DFT results

* Cd3HgZn2Se6 in P3m1, trigonal, +0.75% biaxial strain parallel to (0001): PET-MAD-S 1.6+D3(BJ) (machine-learned potential) strain-induced change in total energy 0.732 meV atom⁻¹, average in-plane stress (tensile positive) 0.607 GPa
* stishovite (SiO2) in P42/mnm: DFT (LDA) volume 7.7 A^3/atom; vs observed: volume = 7.77 Å³/atom (diffraction)
* Nb in Im-3m, cubic, at p = 6 GPa: GFN1-xTB (tight binding) volume 18.1 A^3/atom; vs observed: Nb (Im-3m) at ambient pressure: volume = 18.56 Å³/atom (diffraction)
* ZrNb3Si4 in Pmm2, orthorhombic: MACE-MPA-0 (machine-learned potential) (remark: without LO-TO splitting) highest optical phonon frequency at Γ 362 cm-1
* ordered ZrS1.25Se0.75, 2D form, in-plane εxx = εyy = +1.6%: RPBE (remark: doubtful) CBM effective mass 0.47 m0
* GeSe in Pnma, on the lattice of SnSe: DFT-HSE06 calculated band gap 1.60 eV; vs observed: unstrained GeSe (orthorhombic distorted rocksalt, Pnma): band gap = 1.1 eV
* MoPt2Si3 in Pmc21, -2.25% uniaxial strain along [001]: DFT-PBE volume 14.8 A^3/atom; vs observed: unstrained MoPt2Si3 (Pmc21): volume = 14.57 Å³/atom (293 K, diffraction)
* Mo4S3Se4Te in Pm, monoclinic: GLLB-SC calculated band gap 1.06 eV
* SnSb2O6 in R3, rhombohedral, R3-type order, 45% pairs of dissimilar atoms: DFT-r2SCAN E − E(R3 order, 50% unlike pairs) -9.143 meV atom⁻¹
* CdSi2 in R-3m, rhombohedral: DFT-PBEsol density of states N(E) averaged over approximately EF ± 0.2 eV 0.315 states/eV per atom
* PdPtGeSi in Pm, monoclinic, at p = 7.5 GPa: DFT-PBE volume 15.3 A^3/atom
* MgCu2SnSe4 in C2/m, monoclinic: PET-OMAD-S (machine-learned potential) (remark: doubtful: it relaxed to a cell whose proportions differ from the given one's by over 8%; without LO-TO splitting) highest optical phonon frequency at Γ 224 cm-1
* WMoSSe3 in Cm, monoclinic, -2.4% biaxial strain parallel to (100): PET-OMat-S+D3(BJ) (machine-learned potential) volume 18.6 A^3/atom
* Ge-I, at p = 1.5 GPa: Tersoff (force field) volume 22.2 A^3/atom; vs observed: Ge (Fd-3m) at ambient pressure: volume = 22.63 Å³/atom (diffraction)
* HfMn3Fe3Ge6 in P2, monoclinic: DFT-PBEsol net spin moment 0.74 μB/atom
* Mg2SnSe3 in P-3m1: DFT-PBE minimum optical phonon frequency ω_min at the Γ point (imaginary modes negative) 60.91 cm-1
* OsAgS3 in R3c, rhombohedral, +2% biaxial strain parallel to (0001): DFT-PBE calculated band gap 0.00 eV
* InAlO3 in R3c, rhombohedral, +1.5% biaxial strain parallel to (0001): DFT-PBE (remark: doubtful) hole effective mass (harmonic mean over directions) 3.673 m0
* FeTi2P2Cl2 in Cm, monoclinic: PET-OMat-S (machine-learned potential) volume 19.3 A^3/atom
* Sr2HfZrO6 in P2_1/c, monoclinic, under biaxial strain of +2.4% in the (001) plane, other dimensions fixed: HSE06@PBE calculated minimum direct energy gap 5.525 eV
* SnSSe, sheet, -1.5% uniaxial strain in its plane, at right angles to a shortest lattice vector: HSE06@PBE calculated band gap 1.46 eV
* Ga2Al2PAs3 in P-4m2, tetragonal, +0.5% biaxial strain parallel to (001): DFT-PBEsol (remark: doubtful) total (electronic + ionic) dielectric constant 13.1
* tausonite (SrTiO3): DFT-PBE (remark: without LO-TO splitting) highest optical phonon frequency at Γ 509 cm-1; vs observed: highest zone-centre phonon = 546.1 cm⁻¹ (cubic perovskite, single crystal, 300 K, FTIR reflectivity)
* CsPbBr3 in Pm-3m, on the lattice of CsPbI3: PBE0@PBE calculated minimum direct energy gap 3.620 eV
* IrMoO5 in Pmma, orthorhombic, [001]–[010] shear strain: +3.6%: DFT-r2SCAN density of states N(E) averaged over approximately EF ± 0.4 eV 0.344 states/eV per atom, strain-induced change in total energy 3.041 meV atom⁻¹, stress in shear 2.416 GPa
* BaSr2Ru3O9 in Cmmm: DFT-PBE a-axis length 5.638 Å, lattice constant b 16.91 Å, length of lattice vector c 4.003 Å, crystallographic density Dx 6.613 g/cm^3, nearest-neighbor distance averaged over all atoms 2.146 Å
* Pd3GaBiS2 in R-3m, -1.5% biaxial strain in the (10-10) plane: SevenNet-l3i5 (machine-learned potential) strain-induced change in total energy 1.625 meV atom⁻¹, average in-plane stress (tensile positive) -0.953 GPa
* Mg3GeO4 in Cm, -3% biaxial strain in the (010) plane: DFT (LDA) calculated minimum direct energy gap 2.594 eV
* ordered Mg0.25Zn0.75O in P3m1, trigonal, +1.2% biaxial strain parallel to (0001): DFT-PBE a-axis length 3.332 Å, length of lattice vector c 10.40 Å, crystallographic density Dx 4.725 g/cm^3, nearest-neighbor distance averaged over all atoms 2.009 Å, shortest Mg nearest-neighbour distance 1.998 Å, longest Mg–neighbour distance in the first coordination sphere 2.005 Å
* Al3As2Sb in I-4m2, -0.75% uniaxial strain along [001]: DFT-PBE calculated band gap 1.12 eV
* In5NSb4 in R3m, rhombohedral: TPSS calculated band gap 0.00 eV
* HfZrCN in P4/mmm, tetragonal, at p = 4.5 GPa: BLYP density of states N(E) averaged over approximately EF ± 0.2 eV 0.246 states/eV per atom, mean Fermi speed 8.253 10⁵ m/s